With r2SCAN+rVV10, we obtain for 1T-hafnium(IV) selenide (P-3m1) (shear strain of +2.25% between the [11-20] and [0001] directions) a calculated direct band gap of 1.754 eV. As measured, unstrained HfSe2 (1T, P-3m1) has a smallest direct gap of 2.02 eV (reflectivity).

With optB88-vdW, we obtain for TiMo₃N₂ (Imm2) (shear strain of +1.5% between the [010] and [100] directions) a density of states within about 0.2 eV of the Fermi energy of 0.380 states/eV per atom.

With GGA-PBE, we obtain for Co2Pd5Cu21 (P4/mmm) a net magnetization of 0.10 μ_B/atom.

With PBE+rVV10L, we obtain for Sc₃In₃AlN₇ (Cm) ((001) plane strained biaxially by +1%) a calculated band-gap energy of 1.34 eV.

With PBEsol+D3(BJ), we obtain for BiTeF (P6₃mc) a lowest optical phonon frequency at Γ (imaginary shown as negative) of 11.37 cm-1.

With optB88-vdW, we obtain for W4S5Te3 (Cm) an electron effective mass of 0.53 m_e.

With GW (G₀W₀@PBEsol), we obtain for ilmenite-type lithium metatantalate (shear strain of +5.4% between the [11-20] and [0001] directions) a calculated direct band gap of 6.418 eV. When unstrained LiTaO3 (R3c) is measured, the smallest direct gap is 4.9 eV (298 K).

Calculations on ZnNSe3 (C2/m) (at 3 GPa) with PBE+D3(BJ) yield a distance from Zn to its farthest first-shell neighbor of 2.604 angstrom and a volume strain εV of -6.442 %.

With GFN1-xTB (tight binding), we obtain for TaW₃S₈ (P-6m2) a density of states within about 0.4 eV of the Fermi energy of 0.249 states/eV per atom.

Calculations on CsCl-type TiAu with GGA-PBEsol yield a density of states within about 0.2 eV of the Fermi energy of 1.465 states/eV per atom, an average Fermi velocity of 2.754 10⁵ m/s, a spin polarisation near the Fermi level of 22.74 %, a C11 of 144.7 GPa, a C12 of 149.8 GPa and a C44 of 65.59 GPa.

With r²SCAN, we obtain for ordered W₀.₃₇₅Mo₀.₆₂₅N (Cm) ((001) plane strained biaxially by +2%) a density of states within about 0.4 eV of the Fermi energy of 0.332 states/eV per atom, a ΔE vs. the undeformed cell of 13.78 meV atom⁻¹ and a mean biaxial stress (tension positive) of 10.65 GPa.

Calculations on Sc₃AlIn₂N₆ (P31m) with SevenNet-l3i5 (machine-learned potential) yield a V/N of 14.2 Å³/atom.

With GGA-PBEsol, we obtain for wurtzite BeSe (P63mc) (-3% biaxial strain in the (0001) plane) (remark: without LO-TO splitting) a highest optical phonon frequency at Γ of 587 cm-1. Experiment gives BeSe (F-43m) a highest zone-centre phonon of 501 cm⁻¹ (film, Raman scattering).

With r²SCAN, we obtain for Ga3N2P (P3m1) a density of states within about 0.4 eV of the Fermi energy of 0.040 states/eV per atom.

With PBE+D3(BJ), we obtain for WMoS3Se (P3m1) an electron effective mass of 0.53 m_e.

With HSE06@PBE, we obtain for NaCl-type magnesium telluride a calculated band-gap energy of 1.04 eV. When MgTe (phase not stated) is measured, the band gap is 3.6 eV.